- rhombohedral Al2 C1 O1 (R3̄m): MACE-MPA-0 (machine-learned potential) (remark: without LO-TO splitting) highest phonon wavenumber at q = 0 (without LO–TO splitting) 673 cm⁻¹
- orthorhombic vanadium titanium boride (VTiB₂) (Amm2), P = 10 GPa: PBEsol+SOC density of states within about 0.2 eV of the Fermi energy 0.451 states/eV per atom
- triclinic zinc mercury tungsten oxide (Zn₃HgW₂O₈) (P1), ε_[001] = -1.2%, uniaxial: r2SCAN+SOC calculated Eg 1.4 eV
- Al3InS6 (Cm), +1% biaxial strain in the (001) plane: SCAN+rVV10 strain energy Es 1.132 meV atom⁻¹, ⟨σ∥⟩ (tension positive) 0.797 GPa
- Hf4N (Cmmm): HSE lowest zone-center optical phonon frequency (negative if imaginary) 33.10 cm⁻¹
- monoclinic zirconium titanium niobium nitride (ZrTiNb₂N₂) (Pm): GGA-PBEsol enthalpy of formation -1.2 eV/atom
- tetragonal P1 Si1 Ta2 (P4mm): rVV10 density of states within about 0.2 eV of the Fermi energy 0.495 states/eV per atom, average electron speed at the Fermi level 4.166 10⁵ m/s
- rhombohedral As1 Bi3 Te6 (R3m): HSE06+D3(BJ) calculated smallest valence-to-conduction band gap at the same k-point 0.606 eV
- trigonal Cd2 Mg2 S1 Te3 (P3m1): PET-MAD-S 1.6 (machine-learned potential) elastic constant C44 10.52 GPa, VRH Poisson's ratio 0.352, polycrystalline longitudinal elastic wave velocity vl 3.578 km/s, vt (polycrystal) 1.708 km/s, θD^el 180.9 K
- tetragonal barium palladium oxide (Ba₃PdO₄) (I4/mmm): GGA-PBEsol (remark: doubtful) CBM effective mass 0.55 m₀
- hexagonal molybdenum arsenide (MoAs) (P6̄m2): PET-OMAD-S (machine-learned potential) elastic constant C44 135.8 GPa, ω_max(Γ) of the simulation cell 288.1 cm⁻¹, VRH Poisson's ratio 0.287, polycrystalline longitudinal elastic wave velocity vl 5.854 km/s, vt (polycrystal) 3.199 km/s, θD^el 423.8 K
- CuAu-I-type PtMn: optB88-vdW average volume per atom 15 Å³/atom; vs measured: volume = 13.79 Å³/atom (diffraction)
- tetragonal Al2 As1 P1 (P4̄m2): GGA-PBEsol static dielectric constant 11
- hexagonal Zr-Pt-Ru-Zn compound Zr₃Pt₂RuZn₃ (P6̄2m): OFR2 (remark: doubtful: it includes the strain energy of another functional's geometry) enthalpy of formation -0.7 eV/atom
- monoclinic Ge3 Si3 Sn2 (Pm), ε_[001] = +1%, uniaxial: ωB97X calculated Eg 5.0 eV
- monoclinic Ge2 Hf1 O8 Pb1 (P2/m): r²SCAN harmonic mean of the directional hole effective masses 1.612 m₀
- tetragonal rubidium mercury fluoride (Rb₂HgF₅) (P4/mmm): GGA-PBEsol (remark: without LO-TO splitting) highest phonon wavenumber at q = 0 (without LO–TO splitting) 450 cm⁻¹
- trigonal titanium molybdenum selenide (TiMo₂Se₆) (P3m1): LDA average volume per atom 20 Å³/atom
- RbKAlF5 (Pmmm), +1.5% shear strain between [010] and [100]: GGA-PBEsol (remark: without LO-TO splitting) highest phonon wavenumber at q = 0 (without LO–TO splitting) 620 cm⁻¹
- tetragonal Al2 As1 Sb1 (P4̄m2), cell parameters taken from Ga₂AsSb: GGA-PBEsol avg. NN distance rNN 2.520 Å, mean Al-site bond distance (CN = 4) 2.553 Å
- orthorhombic V-Cr-Mo compound V₂Cr₂Mo (Amm2): MACE-MPA-0 (machine-learned potential) vt (polycrystal) 3.400 km/s, θD^el 481.3 K
- rhombohedral zirconium titanium sulfide (Zr₃TiS₈) (R3̄m): r²SCAN G_Hill 31.00 GPa, aggregate Young's modulus Y (VRH) 76.13 GPa, ω_max(Γ) of the simulation cell 343.5 cm⁻¹, formation energy referenced to the Fd3̄m phases of TiS₂ and ZrS₂ 10.46 meV atom⁻¹, VRH Poisson's ratio 0.228, polycrystalline longitudinal elastic wave velocity vl 5.009 km/s
- orthorhombic Zr-Co-Al-In compound Zr₃Co₆AlIn₂ (Immm): GGA-PBEsol average volume per atom 14 Å³/atom
- K2AgLiTeSe (I212121): r²SCAN (remark: without LO-TO splitting) highest phonon wavenumber at q = 0 (without LO–TO splitting) 299 cm⁻¹
- SiGe (Iba2): r²SCAN calculated Eg 0.0 eV; vs measured: Si0.5Ge0.5 (alloy, amorphous): optical gap = 1.43 eV (film, hydrogenated a-Si,Ge:H, about 50 at.% Ge, magnetron sputtered, Tauc plot)
- Hf3ZrGeSi (C2): r²SCAN Hf–neighbour distance averaged over the 15 closest atoms 3.197 Å, Zr–neighbour distance averaged over the 15 closest atoms 3.198 Å
- tetragonal rubidium vanadium fluoride (Rb₂VF₄) (I4/mmm): GGA-PBEsol enthalpy of formation -2.6 eV/atom
- tetragonal Cd1 Cu2 Se4 Si1 (I4̄2m): GGA-PBEsol average volume per atom 22 Å³/atom
- YCuAl (C2/m), on the lattice of YCuZn: HSE density of states within about 0.2 eV of the Fermi energy 0.476 states/eV per atom
- Rb3KH4 (Pm-3m): LDA enthalpy of formation -0.3 eV/atom
- zinc blende ZnS (F4̄3m), biaxial ε∥ = +0.5%, (111) plane: GGA-PBEsol average volume per atom 19 Å³/atom; vs measured: unstrained ZnS (F-43m): volume = 19.09 Å³/atom (diffraction)
- tetragonal rubidium silver carbide (RbAgC₂) (P4/mmm): GGA-PBEsol calculated Eg 2.4 eV